First-principles data

PBE0@PBE run on Br6 Cd1 Ge1 (R3) finished: theoretical band gap = 3.0 eV
GGA-PBE run on rhombohedral lanthanum iron oxide, (0001) in-plane biaxial strain of -3% finished: volume = 12 Å³/atom; vs measured: unstrained LaFeO3 (Pnma): volume 12.14 Å³/atom (275 K, diffraction)
DFT-LDA run on B3PAsSb (Imm2) finished: volume = 14 Å³/atom
GGA-PBEsol run on rutile copper difluoride (P4_2/mnm), (001) in-plane biaxial strain of -1.2% finished: density of states within about 0.2 eV of the Fermi level = 0.447 states/eV per atom, spin polarisation near the Fermi level = -97.53 %, largest spin moment on one atom = 0.731 μB, energy relative to the unstrained cell = 0.834 meV/atom, mean in-plane stress, positive in tension = -0.958 GPa; vs measured: CuF2 (P21/c): ordered moment 0.75 μB (for Cu, at 1.9 K, by neutron diffraction, on a powder)
GGA-PBEsol run on Cu3SbTe4 (Pm-3m) (remark: doubtful) finished: density of states within about 0.2 eV of the Fermi level = 0.561 states/eV per atom
PET-OMAD-S (machine-learned potential) run on ordered GaAs0.6Sb0.4 (R3m), under an applied pressure of 4 GPa finished: volume = 23 Å³/atom
GGA-PBE run on C5 Fe9 Ni3 (P-62m) finished: largest spin moment on one atom = 1.590 μB
GGA-PBEsol run on Co6 Cu5 Ru3 (P3m1) finished: volume = 12 Å³/atom
MACE-MPA-0 (machine-learned potential) run on ordered PbSn2S1.5Se1.5 (P2/m), (001) in-plane biaxial strain of -1.6% finished: volume = 27 Å³/atom
HSE06@PBE run on CdI2-type magnesium dibromide (P-3m1), (0001) in-plane biaxial strain of -1% finished: theoretical smallest direct gap = 5.698 eV; vs measured: unstrained MgBr2 (P-3m1): band gap 8.2 eV
PBEsol0 run on ordered Ga0.5Al0.5Sb (P-4m2) finished: theoretical smallest direct gap = 1.549 eV
HSE run on MnSnTa2O8 (C2/m), spins alternating (010) planes finished: theoretical band gap = 3.1 eV
GGA-PBEsol run on ordered NaIn0.5Al0.5 (F-43m), with the lattice vectors of Na2InGa finished: elastic constant C44 = 24.10 GPa, Poisson's ratio (Hill average) = 0.258, longitudinal speed of sound in a polycrystal = 3.973 km/s, transverse speed of sound in a polycrystal = 2.269 km/s, elastic Debye temperature = 267.2 K
GGA-PBEsol run on Sn3Si7 (Imm2) finished: volume = 24 Å³/atom
GGA-PBEsol run on BaTiO2S (Pmm2) (remark: doubtful) finished: mean electron effective mass = 0.49 m_e
GGA-PBEsol run on wurtzite aluminium nitride (P6_3mc), under uniaxial strain of +1% in the [11-20] direction finished: hole mass (harmonic mean over directions) = 0.653 m_e, energy relative to the unstrained cell = 0.984 meV/atom, uniaxial stress, positive in tension = 3.088 GPa